Calculated properties

At the r²SCAN+rVV10 level, C2H5N4O3PZn [C2/c] shows an average volume per atom of 10.6 Å³ per atom. Experimentally, it has a volume of 11.26 Å³/atom (298 K, diffraction).